Simulation summary

Compound; Symmetry; System; Theory; Remark; Result; measured
C5H8O3S2; P21/c; at 1 GPa; HSE06+D3; -; "longest C bond length in the first coordination shell 1.322 angstrom; change in cell volume -7.967 %"; -
Sc8VCu2; C2/m; -; MACE-MPA-0 (machine-learned potential); -; formation energy from the elements 0.0 eV/atom; -
Ge5S6; R-3m; -; rev-vdW-DF2; -; formation energy from the elements -0.3 eV/atom; -
delafossite AgAlO2; R-3m; +1.5% uniaxial strain along [11-20], other dimensions held; SevenNet-l3i5 (machine-learned potential); -; "total energy per atom referenced to zero strain 2.120 meV atom⁻¹; uniaxial stress (tension positive) 3.893 GPa"; -
MoRu2Ni; P4/mmm; -; r²SCAN; -; "unit-cell edge length a 3.811 angstrom; unit-cell parameter c 3.654 angstrom; crystal density 11.16 g/cm³; mean distance to the closest neighbouring atom 2.640 angstrom; minimum first-shell coordination distance d_min of Mo 2.640 angstrom; longest Mo bond length in the first coordination shell 2.695 angstrom"; -
Sc5MnPd4; P4/mmm; -; GGA-PBEsol; -; "N(E) within ~0.2 eV of EF 0.778 states/eV per atom; spin polarisation near the Fermi level -32.07 %; max. atomic spin moment ms 1.391 Bohr magnetons"; -
Ti2V2C3; R3m; +2% biaxial strain in the (0001) plane; MN15-L; -; N(E) within ~0.2 eV of EF 0.397 states/eV per atom; -
OsSe2Br12; C2/m; -; r2SCAN+rVV10; -; mean atomic volume 30 Å3/atom; -
BaCuPS4; I-4; -; LAK; doubtful: it includes the strain energy of another functional's geometry; formation energy from the elements -1.0 eV/atom; -
lanthanum oxide; Pnma; ε_biax = +1% in the (100) plane, all other strains zero; GGA-PBEsol; -; "hole effective mass mh* harmonically averaged over directions 2.421 m₀; total energy per atom referenced to zero strain 1.882 meV atom⁻¹; mean in-plane stress σ∥ (positive = tensile) 2.091 GPa"; -
BaAg2SiS3Se; Cmm2; -; mBJ; -; hole effective mass mh* harmonically averaged over directions 0.629 m₀; -
HfZrCu2Ga2; P-6m2; -; GGA-PBEsol; -; mean atomic volume 16 Å3/atom; -
Co9ZnGa2; P4/mmm; (001) biaxial strain, ε = -3%; GGA-PBEsol; -; magnetization M 1.0 μB/atom; -
Ti3Ni4; R-3; under an applied pressure of 6 GPa; MACE-MPA-0 (machine-learned potential); -; mean atomic volume 13 Å3/atom; Ti3Ni4 (R-3) at ambient pressure: volume 13.23 Å³/atom (diffraction)
ordered Pb2SnS1.5Se1.5; Cm; -; HSE; -; theoretical bandgap 0.6 eV; -
PbSnMgTe3; C2/m; C2 site ordering, fraction of unlike pairs = 57%; MACE-MPA-0 (machine-learned potential); -; "Hill-averaged shear modulus GH 21.04 GPa; VRH Young's modulus 53.45 GPa; highest Γ-point phonon frequency of the simulation cell 167.6 cm⁻¹; Poisson's ratio νH in the Hill approximation 0.271; longitudinal sound speed in the polycrystalline material 3.229 km/s; polycrystalline transverse sound velocity 1.811 km/s"; -
Ir3Si; I4/mcm; +3% biaxial strain in the (001) plane; PET-OMAD-S (machine-learned potential); -; "total energy per atom referenced to zero strain 33.53 meV atom⁻¹; mean in-plane stress σ∥ (positive = tensile) 11.97 GPa"; -
La2CuAu3Sn4; P-4m2; -; SCAN+rVV10; -; N(E) within ~0.2 eV of EF 0.366 states/eV per atom; -
ordered MgMnS1.5Te0.5; R3m; -; HSE; -; magnetization M 1.2 μB/atom; -
orthorhombic inverse perovskite Sr3SiO; -; -; PBEsol0; -; theoretical bandgap 1.3 eV; optical gap 0.84 eV (from a Tauc plot for a direct gap, at room temperature, by diffuse reflectance, on a pressed powder)
Ag3GeS4; Pmn21; +2% uniaxial strain along [001], other dimensions held; GGA-PBEsol; -; "reflectance at 589 nm 19.71 %; refractive index at 589 nm 2.534; imaginary refractive index (589 nm) 0.367; refractive index at 193 nm 2.191; imaginary refractive index (193 nm) 1.585"; -
VCdBr4; C2/m; ferromagnetic alignment; PBEsol+SOC; -; magnetization M 0.5 μB/atom; -
ZrNbNi2Ge2; Pmn21; -; SevenNet-0 (machine-learned potential); without LO-TO splitting; ω_max(Γ) 244 cm⁻¹; -
Hf3FeRh2; P4/mmm; -; AM05; -; magnetization M 0.0 μB/atom; -
Li3CuBr6; R3; -; GGA-PBEsol; -; mean atomic volume 22 Å3/atom; -
FeNi3; I4/mmm; -; SevenNet-l3i5 (machine-learned potential); -; formation energy from the elements -0.1 eV/atom; -
VZrCN; R3m; +1% uniaxial deformation along [0001]; LDA; -; theoretical bandgap 0.0 eV; -
AgHg2GaTe4; I-42m; (001) biaxial strain, ε = -0.75%; r²SCAN; -; "unit-cell edge length a 6.413 angstrom; unit-cell parameter c 12.79 angstrom; crystal density 6.873 g/cm³; mean distance to the closest neighbouring atom 2.711 angstrom; minimum first-shell coordination distance d_min of Ag 2.787 angstrom; longest Ag bond length in the first coordination shell 2.787 angstrom"; -
C8H12Cl4N4O2V2; P-1; under an applied pressure of 0.5 GPa; LDA+U; -; max. atomic spin moment ms 1.010 Bohr magnetons; -
RuIrCo4; C2/m; -; r²SCAN; -; theoretical bandgap 0.0 eV; -
BeCaO2; I-42d; -; r²SCAN; -; "Hill-averaged shear modulus GH 56.13 GPa; VRH Young's modulus 148.3 GPa; stiffness matrix element C11 314.1 GPa; stiffness matrix element C12 100.4 GPa; stiffness matrix element C13 102.2 GPa"; -
HfGeSi2O8; Pm; -; DD-r2SCANH; -; theoretical bandgap 4.8 eV; -